wurtzite AlP [P6$_3$mc] by DFT-r2SCAN → average volume per atom 20.5 Å³/atom
WTe$_2$, nanosheet by DFT-PBE (remark: without LO-TO splitting) → highest Γ-point phonon frequency 230 cm-1
ThTe2 [Pnma] by DFT-r2SCAN → lowest q = 0 optical phonon frequency ν$_{opt}$ (minus sign if imaginary) 32.78 cm-1
SnPb [R$\bar{3}$m], starting model isostructural with CuPt by PET-OMAD-S (machine-learned potential) → formation energy from the elements 0.00 eV atom⁻¹
Pb$_4$ZrGe$_5$ [I$\bar{4}$] by PET-OMat-S (machine-learned potential) → formation energy from the elements 0.30 eV atom⁻¹
CdSnHg2Se4 [Pmmm], -3% biaxial strain in the (001) plane by MACE-MPA-0 (machine-learned potential) → average volume per atom 24.4 Å³/atom
WMo$_2$NbSe$_8$ [Pmm2], +1.5% biaxial (010) strain at constant perpendicular cell length by r²SCAN+D3(BJ) → average nearest-neighbor distance ⟨d$_{NN}$⟩ 2.546 Å, shortest center-to-vertex distance in the Mo coordination polyhedron 2.540 Å, longest center-to-vertex distance in the Mo coordination polyhedron 2.554 Å
CsH [Pm$\bar{3}$m] by GW (G₀W₀@PBE) → calculated minimum direct energy gap 4.493 eV; vs measured: CsH (Fm-3m): band gap = 4.4 eV (at zero pressure)
ordered Sc$_{0.75}$In$_{0.25}$N [C2/m] by DFT-PBEsol → formation energy from the elements -1.48 eV atom⁻¹
ordered GaSe$_{0.5}$S$_{0.5}$, nanosheet, strained -1% along both in-plane axes by PET-OMat-S (machine-learned potential) → energy difference ΔE with respect to the unstrained lattice 1.775 meV/atom, average in-plane stress σ$_{2D}$ (+ tensile, − compressive) -0.970 N/m
Ru6Ir [P-3m1], at 1.5 GPa by DFT-PBE → DOS within ~0.4 eV of E$_F$ 0.823 states/eV per atom
Sr2ZrRuO6 [I4/m] by DFT-PBEsol → average volume per atom 12.8 Å³/atom
Ti3PdSi4 [Pm] by DFT-PBEsol → formation energy from the elements -0.64 eV atom⁻¹
HgCd2SeTe2 [I-4m2], on the lattice of HgZn2SeTe2 by DFT-PBE (remark: without LO-TO splitting) → highest Γ-point phonon frequency 204 cm-1
anatase HfO2 [I41/amd], +0.5% biaxial strain in the (001) plane by DFT-r2SCAN → average volume per atom 13.9 Å³/atom; vs measured: unstrained HfO2 (P21/c): volume = 11.53 Å³/atom (diffraction)
PdCo [P6$_3$/mmc] by DFT-PBE → DOS within ~0.2 eV of E$_F$ 1.003 states/eV per atom, average Fermi velocity 3.351 10⁵ m/s, spin polarization around the Fermi energy -73.65 %, largest local magnetic moment (spin contribution) 1.958 μ_B; vs measured: PdCo (phase not stated): ordered moment = 2 μB (for Co, neutron diffraction)
Al$_2$Ga$_3$BN$_6$ [Cm], under 6 GPa pressure by HSE06@PBE → calculated band gap 4.60 eV
WSr$_2$O$_5$ [C2/m] by HSE06@PBE → calculated minimum direct energy gap 4.546 eV; vs measured: WSr2O5 (Pna21): band gap = 4.0 eV (powder, UV-vis diffuse reflectance)
TaSi$_3$C$_4$ [P3m1] by PET-OMAD-S (machine-learned potential) → arithmetic mean of the Voigt and Reuss shear moduli 107.5 GPa, Young's modulus E in the Hill approximation 275.4 GPa, single-crystal elastic constant C11 409.1 GPa, single-crystal elastic constant C12 98.87 GPa, single-crystal elastic constant C13 102.9 GPa, single-crystal elastic constant C33 463.5 GPa
MoW$_3$S$_4$Se$_4$ [Pm], +0.75% strain applied along the [010] axis by HSE06@PBE → calculated minimum direct energy gap 1.685 eV
Mo2Se3Te [P3m1], -1% biaxial strain in the (0001) plane by PBE+D3(BJ) → calculated band gap 0.60 eV; vs measured: Mo2Se3Te (alloy, P63/mmc): optical gap = 1.42 eV (1 layer, photoluminescence peak)
BaSrZr2O6 [Amm2], +4.5% biaxial strain in the (001) plane, other dimensions held by DFT-PBEsol → energy difference ΔE with respect to the unstrained lattice 60.60 meV/atom, half-trace of the in-plane stress tensor (compression negative) 13.75 GPa
low-temperature 2H-MnBaO$_3$, +1% strain applied along the [0001] axis by DFT-PBE → net magnetic moment μ 0.60 μ_B/atom
WHfN$_2$ [P$\bar{6}$m2], (0001) in-plane biaxial strain of +4.5% by DFT-r2SCAN → average volume per atom 11.3 Å³/atom
MgO [F-43m] by GW (G₀W₀@PBE) → calculated minimum direct energy gap 5.760 eV; vs measured: MgO (rock-salt, Fm-3m): band gap = 7.8 eV (approximate)
wurtzite HgTe [P63mc], -1.2% biaxial strain in the (11-20) plane by Stillinger-Weber (force field) → energy difference ΔE with respect to the unstrained lattice 1.877 meV/atom, half-trace of the in-plane stress tensor (compression negative) -0.740 GPa
Zn$_2$CdMgS$_4$ [Pm] by DFT-PBE → average volume per atom 22.2 Å³/atom
NbRuP$_2$ [P3m1], under 6 GPa pressure by PET-MAD-S 1.6 (machine-learned potential) → average volume per atom 16.2 Å³/atom
SnPbSSe [Pmm2], shear strain of +1.5% between the [010] and [100] directions by DFT-PBEsol → calculated band gap 0.00 eV
CaF$_2$ [Pmc2$_1$] by DFT-r2SCAN → crystal density 3.050 g/cm3, average nearest-neighbor distance ⟨d$_{NN}$⟩ 2.266 Å, lattice parameter a 3.475 Å, b-axis lattice constant 4.140 Å, lattice parameter c 5.911 Å, min. NN distance for Ca 2.206 Å; vs measured: CaF2 (fluorite, Fm-3m): density = 3.181 g/cm³ (298 K)
AlTi$_3$C$_2$ MAX phase by PET-MAD-S 1.6 (machine-learned potential) → formation energy from the elements -0.93 eV atom⁻¹
ordered In$_{0.4}$Al$_{0.6}$P [Imm2], (100) in-plane biaxial strain of +2% by DFT-PBEsol → lattice parameter a 3.927 Å, b-axis lattice constant 20.32 Å, lattice parameter c 5.733 Å, crystal density 3.379 g/cm3, average nearest-neighbor distance ⟨d$_{NN}$⟩ 2.422 Å, shortest center-to-vertex distance in the P coordination polyhedron 2.387 Å